| formula | symmetry | case | functional | remark | result | measured |
|---|---|---|---|---|---|---|
| Na4SiO4 (sodium orthosilicate) | Cmcm, No. 63 | - | DFT-r2SCAN | - | magnetic moment per atom 0.00 μB/atom | - |
| Zn2SiSb2I2 | P-4m2, No. 115 | (001) surface plane | r2SCAN+D4 | - | ionization energy 5.31 eV | - |
| rhombohedral yttrium oxyfluoride | - | - | r2SCAN+rVV10 | or more | largest principal value of the conduction-band effective mass tensor 50 m0; effective hole mass m_h* along the direction of largest mass 50 m0 | - |
| AlB2N3 | P-62m, No. 189 | - | r2SCAN+D4 | - | calculated density 2.11 g/cm^3; energy relative to the most stable decomposition products 351 meV per atom | - |
| Ba2BiInSe5 | Cmc2_1, No. 36 | - | DFT-HSE06 | - | computed smallest direct gap 2.09 eV | - |
| ZrTiAs | P4/nmm | (100) surface | DFT-PBE | - | E_surf 1.80 J m-2 | - |
| La2InBr | R-3m, No. 166 | - | r2SCAN+rVV10 | - | formation energy -1.04 eV/atom | - |
| Mg5ZnO6 | P-3m1, No. 164 | - | DFT-r2SCAN | - | computed bandgap energy 4.29 eV | - |
| In2O3: In2O3 with 2 Sn added and 3 In removed, in charge state −1, structure 4584dd | - | - | DFT-r2SCAN | - | energy relative to the initial configuration -0.44 eV | - |
| TlBiO2 | C2/c, No. 15 | (010) surface plane | HSE06, with the vacuum from r2SCAN | - | HSE06 depth of the valence band maximum below the vacuum level 4.81 eV; HSE06 electron affinity 2.65 eV | - |
| boron-doped 4H-SiC with a doping concentration of 10^18.55 cm⁻³, grown at 2000 °C and anion share 1 | - | - | VASP (PBEsol) | - | log10 of the free hole concentration p in cm⁻³ 17.85; log10(compensating charge concentration [cm^-3]) 14.52; supersaturation expressed as a chemical potential difference -0.790 eV | - |
| LiIrGa2 | Fm-3m | - | DFT-PBE | - | volume 14.1 Å³ per atom | volume = 13.53 Å³/atom (diffraction) |
| SrCCl | C2/m, No. 12 | - | r2SCAN+rVV10 | - | volume 23.3 Å³ per atom | - |
| Ru4SiP | Pmn2_1, No. 31 | - | DFT-r2SCAN | - | calculated density 9.68 g/cm^3; energy relative to the most stable decomposition products 20 meV per atom; E_coh per atom 5.97 eV/atom; electronic DOS g(E_F) 0.81 per eV per atom | - |
| Li2ZnGeS4 | Pc, No. 7 | - | DFT-r2SCAN | - | formation energy -1.04 eV/atom | - |
| MnCu3 | Pm-3m | - | DFT-r2SCAN | - | formation energy 0.01 eV/atom | - |
| β-aluminum hydride | - | substitutional Be impurity at the Al site | the study of a defect (r2SCAN, against HSE06's band edges) | - | ΔE_f of the defect at midgap under optimal growth conditions for its formation 1.64 eV | - |
| LiCd2InTe4 | I-42m, No. 121 | (001) surface plane | r2SCAN+rVV10 | - | E_surf 0.46 J m-2 | - |
| γ′-trinickel aluminide | - | - | DFT-r2SCAN | - | computed bandgap energy 0.00 eV | band gap = 0 eV (Cu3Au type, a metal, no gap) |
| Ba4Pd11Cd2 | R-3m | - | DFT-r2SCAN | - | volume 21.8 Å³ per atom | - |
| CsSbF6 (cesium hexafluoroantimonate) | R-3, No. 148 | - | r2SCAN+rVV10 | - | volume 17.1 Å³ per atom | volume = 18.62 Å³/atom (diffraction) |
| PbThF8 | Pc | - | r2SCAN+rVV10 | - | magnetic moment per atom 0.00 μB/atom | - |
| AcBeSi | I4_1md, No. 109 | (110) surface plane | DFT-r2SCAN | - | E_surf 1.10 J m-2 | - |
| Ni6GeSi2 | P-62c, No. 190 | - | DFT-r2SCAN | - | magnetic moment per atom 0.00 μB/atom | - |
| LuOF (lutetium oxyfluoride) | P4/nmm, No. 129 | - | r2SCAN+D4 | - | magnetic moment per atom 0.00 μB/atom | - |
| Sm3Ni2RuAl3 | P-62m, No. 189 | (11-21) surface plane, no spin | DFT-r2SCAN | - | E_surf 1.30 J m-2 | - |
| RbYS2 | P-3m1 | (10-12) surface | r2SCAN+rVV10 | - | ionization energy 4.51 eV | - |
| Rb2PdBr4 (rubidium tetrabromopalladate) | P4/mmm, No. 123 | - | r2SCAN+rVV10 | - | magnetic moment per atom 0.00 μB/atom | - |
| WS2: monolayer WS2 with 1 S and 3 H added, structure f57de7 | - | - | Our DFT code (PBEsol) | - | energy relative to the initial configuration -1.78 eV | - |
| HfAu | P4/nmm, No. 129 | (001) surface plane | DFT-PBE | - | E_surf 1.25 J m-2 | - |
| lithium-doped CdTe containing 50 mol% ZnTe, with a dopant concentration of 10^20.6 cm⁻³, after growth in 10^0 bar of hydrogen at 1000 °C and anion share 1 followed by annealing at 600 °C | - | - | VASP (PBEsol) | - | log10 of the free hole concentration p in cm⁻³ 20.22; acceptor transition level relative to the VBM 0.0472 eV; log10(compensating charge concentration [cm^-3]) 19.64; solid solubility as log10(atoms/cm³) 21.27; supersaturation expressed as a chemical potential difference -0.117 eV | - |
| Y3Cu4Sn4 | Immm, No. 71 | - | DFT-r2SCAN | - | formation energy -0.57 eV/atom | - |